## inverse perovskite lithium barium fluoride
DFT (LDA) results
unit-cell parameter a: 3.888 angstrom
observed: a = 3.996 Å (inverse cubic perovskite, X-ray powder diffraction)

## B19 TiPd
r2SCAN0 results
unit-cell parameter a: 4.511 angstrom
b: 2.829 angstrom
unit-cell edge length c: 4.854 angstrom
observed: a = 4.55 Å (powder, X-ray diffraction, on the paper's own axes)